ordered Sn₀.₂₅Si₁.₂₅Ge₀.₅C in P1, neutral Sn_Si (site 1 of 5), 24-atom cell, from the pure elements by PET-MAD-S 1.6 (machine-learned potential) → formation energy 0.50 eV
ordered NiGe₀.₅Si₀.₅ in P2₁/m by rev-vdW-DF2 → computed band gap 0.00 eV
CoPdNi in P-3m1, Zn substituting for Co, 12.5% Zn by DFT (PBEsol) → density of states within about 0.4 eV of the Fermi level 1.277 states/eV per atom, spin polarisation near the Fermi level -65.60 %, net spin moment of the cell 19.23 μB, largest spin moment on one atom 1.799 μB
Ga₂AlN₂As in P3m1, Si_N (next to 4 Ga), 1 in 8 by DFT (PBE) (remark: doubtful: it includes the strain energy of another functional's geometry) → substitution energy 1.42 eV
bcc Ta(110) surface, 4.6 Å film by WC → density of states within about 0.2 eV of the Fermi level 1.476 states/eV per atom
ordered Cd₀.₅Zn₀.₅O(010) surface in Cm, 6.8 Å film by DFT (PBE) → electron affinity 4.90 eV
CaCd₂P₂(11-20) surface in P-3m1, 4.3 Å film by r2SCAN meta-GGA → ionization energy 4.80 eV
CdHg2Zn2Te5 in Imm2 by MACE-MPA-0 (machine-learned potential) → shear modulus (Hill average) 15.43 GPa, Young's modulus (Hill average) 40.71 GPa, highest zone-centre vibration of the computed cell 164.0 cm⁻¹, energy of mixing from Cd3Zn2Te5 and Hg3Zn2Te5 in the Imm2 structure 0.782 meV/atom, Poisson's ratio (Hill average) 0.319, longitudinal speed of sound in a polycrystal 3.039 km/s
Fe₃Co₂Ni(010) surface in Cmmm, 17.5 Å film by DFT (PBE) → net magnetic moment 2.07 μB/atom
ordered Cs₀.₅Rb₀.₅H in R-3m by DFT (PBEsol) → volume 28.0 Å³/atom
Mg₅Zn₂O₇ in C2/m by DFT (PBEsol) → computed widest gap near the Fermi level 2.918 eV, computed gap between filled and empty levels 2.918 eV
NaSbTe2 in R-3m, (11-20) surface, 4.4 Å film by DFT-LDA → ionization energy 4.64 eV
ordered Si₁.₅Ge₁.₅N₄ in Cc, O_N (site 4 of 8), 1 in 16 by DFT (PBEsol) → substitution energy -0.47 eV
B₂CSe in R3m, nanosheet, 2 layers by rev-vdW-DF2 → hole mass (harmonic mean over directions) 0.256 m_e
MoAg in P2₁/m by MACE-MPA-0 (machine-learned potential) → volume 16.9 Å³/atom
CuGaSSe in P3m1 by DFT (PBE) → density of states within about 0.2 eV of the Fermi level 0.260 states/eV per atom, mean Fermi velocity 2.391 10⁵ m/s
SnGe3SSe3 in Pm, Bi substituting for Ge (next to 1 S and 2 Se), 1 in 12 by r²SCAN+rVV10 → lattice constant a 4.592 Å, lattice constant b 3.811 Å, lattice constant c 11.01 Å, mean distance from the doped site to its 3 nearest neighbours 2.780 Å, change in volume per atom 0.842 %
ordered Hf₀.₅Ti₀.₅GeSi in C2 by RPBE → density of states within about 0.4 eV of the Fermi level 0.338 states/eV per atom
ordered Ba₀.₅Ca₀.₅MoO₄ in I-4 by DFT (PBEsol) → volume 14.6 Å³/atom
BaSrCuO₃(010) surface in Imm2, 6.0 Å film by DFT (PBE) → work function 2.69 eV
ordered SnS₀.₇₅Se₁.₂₅ in P1, In_Sn (site 3 of 4), 1 in 8 by rev-vdW-DF2 (remark: doubtful: it relaxed to a cell whose proportions differ from the given one's by over 8%) → substitution energy 0.41 eV
TiTa3NbC5 in Imm2, (010) surface, 8.9 Å film by DFT (PBE) (remark: doubtful) → density of states within about 0.2 eV of the Fermi level 0.292 states/eV per atom
thortveitite-type In2Ge2O7 in C2/m by PBE0@PBE → computed band gap 4.51 eV; vs experiment: band gap = 4.43 eV
HfMoN2 in P-6m2 by DFT (PBEsol) → lattice constant a 2.976 Å, lattice constant c 5.498 Å
LaAc3, (111) film, about 9 Å thick by r²SCAN+SOC → work function 3.04 eV
Sr₂AuC(001) surface in Cmcm, 7.5 Å film by DFT (PBE) → work function 2.25 eV
TiVSi4 in Amm2, (010) surface, 7.0 Å film by DFT (PBE) → surface energy 1.76 J/m2
SnPtS2Se2 in Pm, neutral Pt-on-Se antisite (next to 2 Pt and 1 Sn), 24-atom cell by r2SCAN meta-GGA → computed widest gap near the Fermi level 0.879 eV, computed gap between filled and empty levels 0.879 eV
TaW₆(010) surface in Fmmm, 6.7 Å film by DFT (PBEsol) → surface energy 3.55 J/m2
WC-type MoN in P-6m2 by r2SCAN meta-GGA → volume 10.1 Å³/atom; vs experiment: MoN (P63mc): volume = 10.01 Å³/atom (diffraction)
rock-salt SnTe in Fm-3m, (001) surface, 6.3 Å film by HSE06 hybrid DFT → computed smallest direct gap 0.766 eV; vs experiment: bulk SnTe (Fm-3m): band gap = 0.3 eV (0 K)
ordered In₀.₄Ga₀.₄Al₀.₂As in R3m by DFT (PBEsol) → lowest optical phonon at the zone centre (negative if imaginary) 34.00 cm⁻¹